{"compound": "iron germanide Fe2Ge", "system": "slab cut parallel to the (110) plane, about 11 Å thick, with Ru for the outermost Fe", "method": "DFT-LDA", "calculated bandgap energy [eV]": 0.00}
{"compound": "intermetallic AgAl3(110) slab", "space_group": "P4/nmm, tetragonal", "system": "10.2 Å film", "method": "DFT-LDA", "electron work function [eV]": 4.62}
{"compound": "titanium ruthenium boride Ti2RuB2", "space_group": "P4/mbm, tetragonal", "system": "(100) slab, 11.6 Å film", "method": "HISS", "DOS within ~0.2 eV of EF [states/eV per atom]": 0.358}
{"compound": "intermetallic Sc2NiAl8", "space_group": "P4/mmm, tetragonal", "method": "DFT-LDA", "DOS within ~0.4 eV of EF [states/eV per atom]": 0.332}
{"compound": "magnesium tin oxide MgSn3O4", "space_group": "C2/m, monoclinic", "method": "MVS", "hole conductivity effective mass (directional harmonic mean) [m0]": 0.583}
{"compound": "intermetallic CaIrGa3(100) slab", "space_group": "I4mm, tetragonal", "system": "4.2 Å film", "method": "HSE06 hybrid DFT", "DOS within ~0.2 eV of EF [states/eV per atom]": 0.541}
{"compound": "strontium antimonide SrSb2", "space_group": "P21/m, monoclinic", "system": "(110) slab, 9.5 Å film", "method": "HSE06 hybrid DFT", "remark": "doubtful: it includes the strain energy of another functional's geometry", "γ_surf [J m⁻²]": 0.54}
{"compound": "intermetallic YSc4Ir5", "space_group": "P4/mmm, tetragonal", "system": "neutral Sc antisite on the Y site (Sc_Y), 40-atom cell", "method": "r2SCAN meta-GGA", "avg. 1NN radial relaxation around the defect (+ outward, − inward) [angstrom]": -0.044, "maximum displacement of a host atom from its unrelaxed position [angstrom]": 0.071}
{"compound": "intermetallic ReAl12(001) slab", "space_group": "Im-3, cubic", "system": "3.7 Å film", "method": "HSE06 hybrid DFT", "electron work function [eV]": 4.19}
{"compound": "zirconium germanide Zr5Ge3", "space_group": "Fmmm, orthorhombic", "system": "neutral Zr vacancy defect (Vac_Zr) (site 1 of 3), 32-atom cell", "method": "r2SCAN meta-GGA", "DOS within ~0.4 eV of EF [states/eV per atom]": 0.806}
{"compound": "intermetallic Mg2LaZn2", "system": "slab cut parallel to the (100) plane, about 9 Å thick (on the ordered crystal's own axes), with Ce for the outermost La", "method": "DFT-LDA", "net magnetization [μB/atom]": 0.12}
{"compound": "intermetallic MoRu3Ni2(010) slab", "space_group": "Amm2, orthorhombic", "system": "6.7 Å film", "method": "PET-OMat-S (machine-learned potential)", "γ_surf [J m⁻²]": 2.64}
{"compound": "SrMgZn2F8", "space_group": "Cmmm", "system": "(010) surface, 3.5 Å film", "method": "HSE06 hybrid DFT", "calculated minimum direct band gap [eV]": 5.644}
{"compound": "Ag2CdSeSiTe3", "space_group": "Cm, monoclinic", "method": "HSE06 hybrid DFT", "calculated bandgap energy [eV]": 1.09}
{"compound": "CdHg3Te4", "space_group": "Amm2", "method": "r2SCAN meta-GGA", "energy relative to the composition-weighted average of CdTe and HgTe in their P42/mnm forms [meV per atom]": 3.624}
{"compound": "AgClCoCs2I5", "space_group": "Cm, monoclinic", "method": "r2SCAN meta-GGA", "volume [Å3/atom]": 38.7}
{"compound": "strontium yttrium copper selenide SrYCuSe3", "space_group": "P21/m, monoclinic", "system": "(010) slab, 8.1 Å film", "method": "r2SCAN meta-GGA", "electron affinity χ [eV]": 2.99}
{"compound": "Sr2Cu2CoO2Se2", "space_group": "I4/mmm", "system": "(100) surface, 5.8 Å film", "method": "DFT (PBEsol)", "electron work function [eV]": 3.46}
{"compound": "zirconium titanium carbide ZrTi2C3", "space_group": "I4/mmm, tetragonal", "system": "(100) slab, 9.4 Å film", "method": "DFT (PBEsol)", "electron work function [eV]": 3.62}
{"compound": "lanthanum platinum palladium boride La2Pt2Pd4B", "space_group": "I4/mmm, tetragonal", "system": "Ni-for-Pt substitution (Ni_Pt), 1 in 8", "method": "r2SCAN meta-GGA", "energy of substitution [eV]": 1.44}
{"compound": "LaScO3", "space_group": "P-6m2", "system": "(11-20) surface, 14.8 Å film", "observed": "bulk LaScO3 (Pnma): band gap = 6.0 eV (onset of optical conductivity)", "method": "HSE06 hybrid DFT", "calculated minimum direct band gap [eV]": 2.638}
{"compound": "tantalum niobium oxide Ta2NbO6", "space_group": "P42/mnm, tetragonal", "system": "(001) slab, 13.0 Å film", "method": "HSE06 hybrid DFT", "electron work function [eV]": 3.41}
{"compound": "intermetallic Au2Ag(001) slab", "space_group": "I4/mmm, tetragonal", "system": "12.3 Å film", "method": "r2SCAN meta-GGA", "electron work function [eV]": 4.96}
{"compound": "kagome-staircase Ni3O8V2", "system": "Ti-for-vanadium substitution (Ti_V), 1 in 4", "method": "r2SCAN+rVV10", "cell spin magnetic moment [Bohr magnetons]": 11, "largest on-site spin moment [Bohr magnetons]": 1.620}